In experiments on YVO4 (I41/amd), the band gap is 3.7 eV (host lattice of activated phosphor).
Q: What does revPBE give for scheelite-type YVO4?
A: The theoretical energy band gap is 2.73 eV.

Task: estimate the HSE06@PBE result for a two-dimensional crystal of WMoSSe3 (#31) (3 layers) (remark: doubtful).
Answer: E_vac − E_VBM 4.63 eV

Experimentally, GaP (F-43m) has a volume of 20.24 Å³/atom (diffraction).
Task: estimate the PBE result for GaP (gallium phosphide).
Answer: atomic volume 20.9 Å3/atom

In the lab, Pt (Fm-3m) shows a vacancy formation energy of 30 kcal/mol (average of experimental values).
Q: What does PBE give for a neutral Pt vacancy in Pt (I4/mmm) (under -1% of biaxial strain in the (001) plane, 27-atom cell, from the pure elements) (remark: doubtful)?
A: The E_form is 0.64 eV.